Computed values

| compound | symmetry | method | result | observed |
|---|---|---|---|---|
| Th4SrO9 | I-4, no. 82 | r2SCAN | mass density 8.57 g cm⁻³; formation energy with respect to competing phases 77 meV atom⁻¹; E_coh 7.60 eV atom⁻¹ | - |
| NiAu2GeO4 | P2/m | r2SCAN+U | mass density 10.26 g cm⁻³; formation energy with respect to competing phases 20 meV atom⁻¹ | - |
| Cs2NaAlP2 | Ibam | r2SCAN | cell volume per atom 29.3 Å³ per atom | - |
| PtIr2Fe2Mn | P4/mmm, no. 123 | PBE | cell volume per atom 13.6 Å³ per atom | - |
| LiInGe2P4 | I-4 | r2SCAN+rVV10 | magnetic moment per atom 0.00 μB/atom | - |
| Eu5Ge3 | I4/mcm, no. 140 | PBE | heat of formation -0.67 eV atom⁻¹ | - |
| ReMnAl4 | P6422 | r2SCAN | largest atomic magnetic moment 2.82 μ_B; magnetic polarization J 0.29 T; abs((N_↑ − N_↓)/(N_↑ + N_↓)) at E_F 72 %; energy gain of the FM state over the most stable alternative spin configuration 45 meV per magnetic atom | - |
| manganese tetraboride (MnB4) | Immm, no. 71 | r2SCAN | largest atomic magnetic moment 0.75 μ_B; magnetic polarization J 0.00 T; abs((N_↑ − N_↓)/(N_↑ + N_↓)) at E_F 0.0 %; energy gain of the FM state over the most stable alternative spin configuration -19 meV per magnetic atom | - |
| YCa2AgSe4 | Cmmm, no. 65 | r2SCAN+rVV10 | heat of formation -1.86 eV atom⁻¹ | - |
| ScBH | R-3m, no. 166 | PBE | shear modulus of elasticity 122 GPa; Young's modulus E 285 GPa | - |
| PbCdRh4Gd2 | P4/mmm, no. 123 | r2SCAN | cell volume per atom 18.5 Å³ per atom | - |
| Eu3O3Br2 | R-3m, no. 166 | PBE | mass density 6.28 g cm⁻³; formation energy with respect to competing phases -23 meV atom⁻¹; E_coh 4.90 eV atom⁻¹; DOS(E_F) 2.44 per eV per atom | - |
| BeMo | Pm-3m, no. 221 | r2SCAN | heat of formation 0.23 eV atom⁻¹ | - |
| aluminum oxychloride (AlOCl) | Pmmn, no. 59 | optB86b-vdW | calculated offset of the lowest direct gap above the band gap E_g in a free-standing single layer 0.27 eV; IP of the freestanding monolayer 7.97 eV; vacuum level offset ΔE_vac between the two sides of an isolated layer 0.00 eV; calculated bandgap difference ΔE_g (isolated layer minus bulk crystal) 0.08 eV; net sheet magnetisation of a free-standing layer 0 μB per nm² | - |
| lithium titanium silicate (Li2TiSiO5) | P1, no. 1 | r2SCAN | K_0 91 GPa | - |
| lithium chromium oxide (LiCrO2) | Fd-3m, no. 227 | r2SCAN+U | largest atomic magnetic moment 2.41 μ_B; magnetic polarization J 0.00 T; energy gain of the FM state over the most stable alternative spin configuration -45.1 meV per magnetic atom | LiCrO2 (R-3m): ordered moment 2.68 μB (for Cr, neutron diffraction) |